First-principles data

Task: estimate the optB86b-vdW result for W3CrMo2N6 in R3.
Answer: density of states within about 0.4 eV of the Fermi level 0.541 states/eV per atom

Task: estimate the revPBE result for an atomically thin sheet of BN in Fmm2, #42 (2-layer).
Answer: calculated smallest direct gap 4.378 eV
In the lab, BN (hexagonal (h-BN), P63/mmc) shows a smallest direct gap of 6.4 eV (film, 300 K, photocurrent spectroscopy).

Q: What does DFT (r2SCAN) give for an atomically thin sheet of WMo$_3$Se$_2$Te$_6$ in Pm, #6 (2-layer)?
A: The density of states within about 0.2 eV of the Fermi level is 0.238 states/eV per atom.

Task: estimate the DFT (PBEsol) result for the (001) surface of MgTaNbO6 in P-421m (9.2 Å film).
Answer: surface energy 2.04 J/m²

Q: What does DFT (PBEsol) give for Fe in Fm$\bar{3}$m, #225 (remark: doubtful)?
A: The density of states within about 0.4 eV of the Fermi level is 1.630 states/eV per atom.

Q: What does vdW-DF-C09 give for the (111) surface of Cu2O in Pn-3m (7.5 Å film)?
A: The electron affinity is 4.37 eV.
Experimentally, Cu2O (cuprite, Pn-3m) has an electron affinity of 3.1 eV (300 K, approximate).

Q: What does DFT (r2SCAN) give for nickel incorporated on the gold sublattice (Ni$_{Au}$) in AgAuO in Cmme, #67 (1 out of 8)?
A: The net spin moment of the cell is 1 μB and the largest spin moment on one atom is 0.866 μB.

Q: What does DFT (r2SCAN) give for a neutral Sb vacancy in Pd2SbHg in Fm-3m (32-atom cell, from the pure elements) (remark: doubtful: it includes the strain energy of another functional's geometry)?
A: The defect formation energy is 0.25 eV.

Q: What does PET-OMAD-S (machine-learned potential) give for the (100) facet of TiTaGe$_2$Si$_2$ in C2, #5 (d$_{slab}$ = 4.3 Å)?
A: The surface energy is 1.58 J/m².

Task: estimate the DFT (PBE) result for the (10-10) surface of CV2 in P-3m1 (12.4 Å film).
Answer: work function 3.24 eV

Q: What does DFT (r2SCAN) give for TaNbAsP in Cm, #8?
A: The energy of mixing from TaNbP2 and TaNbAs2 in the Cm structure is 8.634 meV/atom.

Q: What does LAK give for Nb$_3$AsP$_2$ in Imm2, #44 (remark: doubtful: it includes the strain energy of another functional's geometry)?
A: The energy of formation is -0.93 eV per atom.

Q: What does MACE-MPA-0 (machine-learned potential) give for Al12Ag3Au in Im-3m?
A: The energy of formation is 0.00 eV per atom.

Task: estimate the DFT-LDA result for sulfur incorporated on the phosphorus sublattice (S$_{P}$) in hexagonal MoP (doped with 5.56% sulfur).
Answer: density of states within about 0.4 eV of the Fermi level 0.361 states/eV per atom

Task: estimate the DFT (PBEsol) result for the (11-20) surface of MgCdZn3S5 in R3m (7.8 Å film).
Answer: surface energy 0.45 J/m²

Q: What does DFT-LDA give for the (001) facet of LiAlO$_2$ in P4$_1$2$_1$2, #92 (d$_{slab}$ = 4.7 Å)?
A: The calculated band gap is 3.49 eV.

Q: What does HSE06@PBE give for sulfur incorporated on the tellurium sublattice (S$_{Te}$) (site 2 of 6) in a sheet of Bi$_2$InSbTe$_6$ (1 out of 12) (remark: doubtful)?
A: The ionization potential is 5.28 eV.

Task: estimate the r2SCAN+D3(BJ) result for a neutral calcium vacancy defect (Vac$_{Ca}$) in CaN$_2$ in I4/mmm, #139 (24-atom simulation cell, N-rich chemical potentials) (remark: doubtful: it includes the strain energy of another functional's geometry).
Answer: defect formation energy 1.04 eV

Q: What does DFT-LDA give for the (001) facet of TiGeSi in C2/c, #15 (d$_{slab}$ = 4.3 Å) (remark: doubtful: it includes the strain energy of another functional's geometry)?
A: The surface energy is 1.88 J/m².

Task: estimate the PBE+D3(BJ) result for GaSbSe$_2$Te in R3m, #160.
Answer: volume 25.3 Å³ per atom

Q: What does DFT (PBE) give for a neutral native antimony interstitial (Sb$_{i}$) in AlSb in Cmc2$_1$, #36 (biaxial ε$_∥$ = +1.2% on (11$\bar{2}$0), 32 atoms/cell)?
A: The largest shift of a host atom is 1.611 Å.

Q: What does DFT (PBEsol) give for Cd$_5$Hg$_2$ZnSe$_8$ in Cm, #8?
A: The energy of formation is -0.48 eV per atom.

Q: What does DFT (PBE) give for the (11$\bar{2}$0) facet of IrAl$_3$ in P6$_3$/mmc, #194 (d$_{slab}$ = 4.3 Å)?
A: The density of states within about 0.2 eV of the Fermi level is 0.340 states/eV per atom.

Task: estimate the DFT (r2SCAN) result for an atomically thin sheet of Ge$_4$H.
Answer: calculated band gap 0.29 eV

Task: estimate the TPSS result for oxygen incorporated on the nitrogen sublattice (O$_{N}$) (next to 4 Sc and 2 Y) in YScN$_2$ in P4/mmm, #123 (1 out of 16).
Answer: calculated gap between filled and empty levels 0.000 eV

Q: What does DFT (PBE) give for SnHf$_2$TiO$_8$ in P3m1, #156?
A: The mean electron mass is 1.26 electron masses.

Q: What does DFT (PBEsol) give for lead incorporated on the indium sublattice (Pb$_{In}$) in half-Heusler LiInSn (1 out of 8)?
A: The density of states within about 0.4 eV of the Fermi level is 0.212 states/eV per atom.

Q: What does DFT (PBEsol) give for zircon-type ThSiO$_4$?
A: The bulk modulus is 176 GPa.

Q: What does DFT (PBEsol) give for the (001) surface of B20 MnSi in P213 (4.5 Å film)?
A: The work function is 4.46 eV.

Task: estimate the DFT (PBE) result for a neutral Ge-on-C antisite (site 2 of 2) in Si2CGe in P3m1 (32-atom cell).
Answer: density of states within about 0.4 eV of the Fermi level 0.154 states/eV per atom

Task: estimate the DFT-LDA result for PdAu$_2$ in Cmcm, #63.
Answer: density of states within about 0.2 eV of the Fermi level 0.317 states/eV per atom

Task: estimate the DFT (PBE) result for HfZr$_3$O$_8$ in Immm, #71.
Answer: lattice constant a 6.515 Å, lattice constant b 6.920 Å, lattice constant c 6.928 Å, density 6.169 g/cm³, mean distance to the nearest neighbour 2.109 Å and shortest distance between two atoms 2.104 Å